{"compound": "Pt2Al", "space_group": "Pnma", "system": "no spin", "experiment": "Pt2Al (Pmma): formation enthalpy -264 kJ/mol, or -0.9121 eV/atom (quoted from the de Boer 1988 and Pretorius 1991 compilations)", "method": "r2SCAN", "formation energy [eV/atom]": -0.91}